Computed values

revTPSS run on orthorhombic Y3BiO4Se2 (Amm2) finished: conduction-band effective mass = 0.90 m_e
LDA run on tetragonal LiInS2 (I41/amd) (remark: doubtful) finished: directionally averaged hole effective mass (harmonic mean) = 0.651 m_e
rVV10 run on orthorhombic TaMo5 (Cmmm) finished: average DOS within approximately ±0.2 eV of the Fermi level = 0.508 states/eV per atom
PET-MAD-S 1.6 (machine-learned potential) run on rhombohedral Mg2Sc2Cu3 (R-3m) finished: elastic modulus C44 = 30.41 GPa, Poisson's ratio νH in the Hill approximation = 0.292, polycrystalline longitudinal sound velocity = 4.796 km/s, transverse wave speed cT in a polycrystalline solid = 2.600 km/s, Debye temperature derived from elastic moduli = 330.0 K
PBEsol+DMFT run on cubic CuNiCo4 (F-43m), in the TiNiCo4 lattice finished: calculated Eg = 0.0 eV
PBEsol+U run on orthorhombic ordered CdS0.5Se0.5 (Pmn21) finished: calculated Eg = 0.6 eV
HSE run on Sc2InAlN4 (P3m1), at 8 GPa finished: calculated lowest direct bandgap = 2.197 eV
B3PW91 run on monoclinic Ba2SrPbSe4 (P2/m), +2.25% biaxial strain in (001), no Poisson relaxation finished: calculated Eg = 3.3 eV
SevenNet-0+D3(BJ) (machine-learned potential) run on monoclinic BiSb3STe5 (Pm), +2.4% uniaxial deformation along [001] (remark: without LO-TO splitting) finished: highest optical phonon frequency at Γ = 172 cm-1
PET-OMAD-S (machine-learned potential) run on monoclinic PdSO4 (C2/c) finished: incompressibility = 26 GPa
GGA-PBEsol run on tetragonal CsAuH3 (I4/mmm) finished: incompressibility = 15 GPa
GGA-PBEsol run on monoclinic V4C3 (C2/m) finished: cell volume per atom = 10 Å3/atom
r²SCAN run on tetragonal ordered Cd0.25Hg0.75Te (P-4m2) (remark: without LO-TO splitting) finished: highest optical phonon frequency at Γ = 144 cm-1
r2SCAN+D3(BJ) run on rhombohedral Al4TeSeS2 (R3m), at 2 GPa finished: unit cell dimension a = 3.700 Å, cell parameter along the c axis = 47.36 Å, crystallographic density Dx = 3.360 g/cc, mean distance to the closest neighbouring atom = 2.416 Å, shortest center-to-vertex distance in the Se coordination polyhedron = 2.424 Å, longest center-to-vertex distance in the Se coordination polyhedron = 2.424 Å
r2SCAN+rVV10 run on tetragonal CaAuCuGe2 (I-4m2) finished: cell volume per atom = 19 Å3/atom
MACE-MPA-0 (machine-learned potential) run on tetragonal Hf3V3C5N (P4/mmm) finished: incompressibility = 257 GPa
RS-DDH run on tetragonal B5N4As (I-4) finished: calculated lowest direct bandgap = 4.821 eV
HSE run on YPd2Ge2 (I4/mmm), -0.5% uniaxial strain along [100] finished: lowest optical-branch frequency at the BZ center (negative for an imaginary mode) = 82.62 cm-1
HSE06+BSE run on orthorhombic Mg2ZnO3 (Immm), at 2 GPa finished: refractive index at 589 nm including excitonic effects = 1.954
HSE run on Ca6SnO8 (Fm-3m) finished: conduction-band effective mass = 0.40 m_e
r²SCAN run on tetragonal BiTe3 (P4/mmm) (remark: doubtful) finished: average DOS within approximately ±0.2 eV of the Fermi level = 0.551 states/eV per atom
vdW-DF-cx run on Ruddlesden-Popper Sr2TiO4 (I4/mmm), +1.2% shear deformation between [110] and [001] finished: ΔE vs. the undeformed cell = 0.434 meV atom⁻¹, shear stress τ = 0.852 GPa
DD-r2SCANH+SOC run on cubic K2YO6Br (Fm-3m) finished: calculated lowest direct bandgap = 3.851 eV
LDA run on trigonal Ta2Nb4C3 (P-3m1) finished: cell volume per atom = 13 Å3/atom
LMBJ run on CdMg3S2Te2 (Pm), +1.5% biaxial strain in the (001) plane, other dimensions held finished: calculated Eg = 2.2 eV
MS-PBEl run on Te (Pm-3m), at 3 GPa finished: cell volume per atom = 30 Å3/atom [observed: Te (P3121) at ambient pressure: volume 33.99 Å³/atom (diffraction)]
r²SCAN run on BaNb2O6 (C2/m) (remark: doubtful) finished: directionally averaged hole effective mass (harmonic mean) = 1.402 m_e
r²SCAN run on monoclinic CaTi2S5 (C2) (remark: doubtful: the gap is so narrow that the bands may be inverted) finished: conduction-band effective mass = 1.41 m_e
mBJ run on rhombohedral ordered Mg0.5Cd0.5O (R3m) finished: conduction-band effective mass = 0.39 m_e
r²SCAN run on GaAl2N2P (Cm) finished: directionally averaged hole effective mass (harmonic mean) = 0.391 m_e
HSE06+D3(BJ) run on trigonal TaWS3Te (P3m1) finished: elastic modulus C33 = 98.19 GPa, elastic modulus C44 = 20.24 GPa, Poisson's ratio νH in the Hill approximation = 0.231
GGA-PBEsol run on tetragonal In4P2AsSb (I-42m) (remark: without LO-TO splitting) finished: highest optical phonon frequency at Γ = 299 cm-1